MoNi intermetallic in Pmma, cell parameters taken from MoRh | DFT-r2SCAN (remark: doubtful) | average band velocity magnitude at E<sub>F</sub>: 2.981 10⁵ m/s
Pb2 S2 Se2 Ti1 in Fmm2 | DFT-r2SCAN (remark: without LO-TO splitting) | highest phonon wavenumber at q = 0 (without LO–TO splitting): 430 cm-1
Cu<sub>2</sub>Ga<sub>3</sub> intermetallic in P-3m1 | PET-OMAD-S (machine-learned potential) | frequency of the lowest Γ-point optical mode (negative values denote imaginary frequencies): 76.18 cm-1
GaS (gallium(II) sulfide) in Pnnm | DFT-PBEsol | calculated density: 4.244 g cm⁻³ | average nearest-neighbor distance ⟨d<sub>NN</sub>⟩: 2.327 Å | lattice parameter b: 9.599 Å | lattice parameter c: 3.641 Å | average Ga-site bond length (4 nearest neighbors): 2.374 Å; vs experimental value: GaS (P63/mmc): density 3.86 g/cm³ (298 K)
Ge3 P4 Ru1 Sn1 in P1 | PET-MAD-S 1.6 (machine-learned potential) | V/N: 19.2 Å³/atom
BaAg2O2 in I41/amd | DFT-PBEsol (remark: without LO-TO splitting) | highest phonon wavenumber at q = 0 (without LO–TO splitting): 526 cm-1
NaAlSeS in C2 | DFT-HSE06 | calculated density: 2.743 g cm⁻³ | average nearest-neighbor distance ⟨d<sub>NN</sub>⟩: 2.449 Å | lattice parameter a: 8.590 Å | lattice parameter b: 9.284 Å | lattice parameter c: 6.064 Å | β (conventional cell): 126.3 degrees
Bi<sub>2</sub>Pd intermetallic in C2/m | MS-B86bl | density of states N(E) averaged over approximately E<sub>F</sub> ± 0.4 eV: 0.407 states/eV per atom
Ti2AlAg in P4/mmm | AM05 | frequency of the lowest Γ-point optical mode (negative values denote imaginary frequencies): 161.4 cm-1
Ti2MoRu in Fm-3m | mBEEF | formation energy: -0.43 eV atom⁻¹
Mn<sub>3</sub>Fe intermetallic in Pm-3m | PET-OMAD-S (machine-learned potential) | G<sub>H</sub>: 124.2 GPa | isotropic Young's modulus in the Voigt–Reuss–Hill (VRH) scheme: 324.6 GPa | second-order elastic constant C<sub>11</sub>: 372.1 GPa | second-order elastic constant C<sub>12</sub>: 233.4 GPa | second-order elastic constant C<sub>44</sub>: 183.5 GPa | ν (Hill average): 0.306
Cu1 Ga1 Se1 Te1 in Cc | DFT-PBEsol | frequency of the lowest Γ-point optical mode (negative values denote imaginary frequencies): 59.95 cm-1
ordered Sc<sub>0.6</sub>Al<sub>0.4</sub>N in R-3m, biaxially strained by +1% in the (0001) plane | DFT-r2SCAN | frequency of the lowest Γ-point optical mode (negative values denote imaginary frequencies): 121.7 cm-1
ordered CsSr<sub>0.5</sub>Ca<sub>0.5</sub>Br<sub>3</sub> in Fm-3m | DFT-PBEsol | frequency of the lowest Γ-point optical mode (negative values denote imaginary frequencies): -30.53 cm-1 | mean clamped-ion dielectric constant: 3.014 | long-wavelength index of refraction (isotropic average): 1.736 | n<sub>e</sub> − n<sub>o</sub>: 0.000
Se4 Sn2 Te2 V1 in C2/m, cell parameters taken from VPt<sub>2</sub>Se<sub>4</sub>Te<sub>2</sub> | r²SCAN+SOC | magnetization M: 0.21 μ_B/atom
Th2N2ClF in R3m | DFT-r2SCAN | calculated density: 7.987 g cm⁻³ | average nearest-neighbor distance ⟨d<sub>NN</sub>⟩: 2.486 Å | average distance d<sub>avg</sub> from F to the 10 nearest atoms: 2.978 Å | average distance d<sub>avg</sub> from Cl to the 10 nearest atoms: 3.231 Å
Al2 N1 P1 in Pmc2<sub>1</sub> | PET-OMat-S (machine-learned potential) | frequency of the lowest Γ-point optical mode (negative values denote imaginary frequencies): 130.0 cm-1 | directionally averaged lattice thermal conductivity κ<sub>L</sub> at 300 K: 47.25 W/(m K) | average lattice thermal conductivity of the isotopically pure crystal at 300 K: 47.26 W/(m K)
Br4 Ge1 K2 in C2/m | TPSS (remark: doubtful: it includes the strain energy of another functional's geometry) | formation energy: -1.32 eV atom⁻¹
yttrium platinum boride Y<sub>2</sub>Pt<sub>6</sub>B in Fm-3m, cell parameters taken from Y<sub>2</sub>Ni<sub>6</sub>B | HSEsol | density of states N(E) averaged over approximately E<sub>F</sub> ± 0.2 eV: 0.604 states/eV per atom
zirconium arsenide Zr<sub>2</sub>As in I4/mmm, at p = 4 GPa | SevenNet-l3i5 (machine-learned potential) (remark: without LO-TO splitting) | highest phonon wavenumber at q = 0 (without LO–TO splitting): 259 cm-1
hcp silver, biaxially strained by +1% in the (11-20) plane | HSEsol | calculated band-gap energy: 0.00 eV; vs experimental value: unstrained Ag (Fm-3m): band gap 0 eV (a metal, no gap)
C1 Cr1 N2 Nb2 in Immm, biaxially strained by +3% in the (010) plane | rev-vdW-DF2 | density of states N(E) averaged over approximately E<sub>F</sub> ± 0.4 eV: 0.492 states/eV per atom | largest single-site spin moment (m<sub>max</sub>): 2.331 μB
ordered Ga<sub>0.75</sub>Al<sub>0.25</sub>P<sub>0.25</sub>As<sub>0.75</sub> in Pmm2, +0.75% strain applied along the [010] axis | DFT-HSE06 | calculated band-gap energy: 1.83 eV
BaBiBS4 in C2/m | DD-RSH-CAM+SOC | calculated band-gap energy: 2.92 eV; vs experimental value: band gap 2.34 eV (experimental value quoted from Geng et al.)